Calculations on MnSiF6 in R-3 with DFT (r2SCAN) yield a formation energy of -3.25 eV per atom.
With DFT (r2SCAN), we obtain for Au8Cu in I4/mmm a volume of 16.9 Å³ per atom.
Calculations on FeW7P16O56 in P-1 with r2SCAN+U yield a shear modulus of 46 GPa and a Young's modulus of 109 GPa.
With an estimate of Ce³⁺'s light (PBEsol ΔSCF and a learned potential's force constants, scaled to measurement), we obtain for GdNa3I6 in C2 an estimated energy of Ce³⁺'s 5d-4f emission of 3.23 eV.